DFT results

## La5BiS4 (space group #139)
r²SCAN+rVV10 results
volume per atom: 27.6 Å³ per atom

## C17H17NO4Zn (space group C2)
r²SCAN+rVV10 results
volume per atom: 9.6 Å³ per atom

## Y6Rh2AsTe3 (space group #12)
r²SCAN+rVV10 results
volume per atom: 26.5 Å³ per atom

## LiZrNiGa (space group #216)
DFT-r2SCAN results
volume per atom: 14.0 Å³ per atom

## Mn2Co (space group Pnma)
DFT-r2SCAN results
volume per atom: 12.7 Å³ per atom

## Ti6Ir5Ga (space group #12)
DFT-r2SCAN results
volume per atom: 15.0 Å³ per atom

## Sr2Ir3AuGe4 (space group #115)
DFT-r2SCAN results
volume per atom: 19.4 Å³ per atom

## Sr3Pd3Si2 (space group #62)
DFT-r2SCAN results
volume per atom: 23.3 Å³ per atom

## triiron silicide (Fe3Si) (space group #71)
DFT-r2SCAN results
volume per atom: 11.5 Å³ per atom
measured: Fe3Si (Fm-3m): volume 11.34 Å³/atom (diffraction)

## NpBr3·6H2O (space group #13)
r²SCAN+rVV10 results
volume per atom: 12.4 Å³ per atom

## Au4InGa2 (space group R-3m)
DFT-r2SCAN results
volume per atom: 20.4 Å³ per atom

## RbLiHfO3 (space group #63)
DFT-r2SCAN results
volume per atom: 14.2 Å³ per atom

## Li4CuOsO6 (space group #5)
r²SCAN+U results
volume per atom: 9.0 Å³ per atom

## NaPrGeS4 (space group P21/m)
DFT-r2SCAN results
volume per atom: 24.3 Å³ per atom

## Mg3NpN4 (space group #139)
DFT-r2SCAN results
volume per atom: 11.2 Å³ per atom

## Cr2Fe3Al3 (space group Immm)
DFT-r2SCAN results
volume per atom: 12.3 Å³ per atom